Calculated properties

LDA gives TiTa2NbC4 [Cmmm, no. 65] (biaxially strained by -0.8% in the (001) plane) an atomic volume of 10 Å^3/atom.
rev-vdW-DF2 gives AlBN2 [P-6m2] a calculated smallest valence-to-conduction band gap at the same k-point of 1.812 eV.
EAM (force field) gives Mo6Al7 [R-3m] (+1.6% uniaxial strain along [11-20]) an energy difference ΔE with respect to the unstrained lattice of 2.452 meV per atom and a uniaxial normal stress (compression negative) of 3.009 GPa.
PBE gives L12 Pt3In (remark: without LO-TO splitting) a highest Γ-point phonon frequency of 174 cm-1.
PBE predicts that SnSi4C5 [P3m1] has a hole effective mass m_h* harmonically averaged over directions of 0.601 m_e.
r²SCAN gives CrMoO6 [P4/n, no. 85] (remark: doubtful: it relaxed to a cell whose proportions differ from the given one's by over 8%) an atomic volume of 13 Å^3/atom.
PBE+D3 predicts that InGa3N4 [Amm2] has a calculated smallest valence-to-conduction band gap at the same k-point of 0.658 eV. When InGa3N4 (alloy, P63mc) is measured, the band gap is 2.55 eV (film, 105 nm, 295 K, optical transmission).
PBE+D3(BJ) gives AsNbSe2Te2 [P-6m2, no. 187] an atomic volume of 24 Å^3/atom.